| Formula | Symmetry | System | Method | Remark | Result | experiment |
|---|---|---|---|---|---|---|
| NbIr5 | Cmmm | - | HSE06 | - | computed energy band gap 0.00 eV | - |
| AuAg₂Na₃F₆ | C2/m, monoclinic | +0.8% biaxial strain in the (001) plane | r2SCAN | without LO-TO splitting | highest Γ-point phonon frequency 516 cm⁻¹ | - |
| BaSe₃ | P4̄2₁m, tetragonal | - | r2SCAN+D3(BJ)-ATM+SOC | - | computed minimum direct energy gap 1.345 eV | smallest direct gap = 1.7 eV (powder, optical absorption edge) |
| CoAl₅Ta₂ | Cmmm, orthorhombic | - | r2SCAN | not the ground state | near-Fermi-level density of states (DOS, window half-width ≈ 0.4 eV) 0.500 states/eV per atom; spin polarisation in the vicinity of the Fermi level -27.45 %; largest normal-mode wavenumber at the simulation cell's Brillouin-zone center 385.9 cm⁻¹; largest atomic spin magnetic moment 2.061 Bohr magnetons; ΔE_mix vs. I4/mmm TaAl₃ and I4/mmm TaCo₃ 85.51 meV/atom | - |
| PtRhIrTi | Pmmm, orthorhombic | - | PET-MAD-S 1.6 (machine-learned potential) | - | largest normal-mode wavenumber at the simulation cell's Brillouin-zone center 243.9 cm⁻¹; ΔE_mix vs. P4/mmm TiIrPt₂ and P4/mmm TiIrRh₂ -36.15 meV/atom | - |
| MgZn3Te4 | P-43m | - | WC | - | mean atomic volume 30.1 A^3/atom | - |
| Sn4CGe3 | P-4m2 | - | PBEsol | - | mean atomic volume 25.0 A^3/atom | - |
| KB2BiO6 | R-3 | - | SevenNet-l3i5 (machine-learned potential) | - | enthalpy of formation -1.82 eV per atom | - |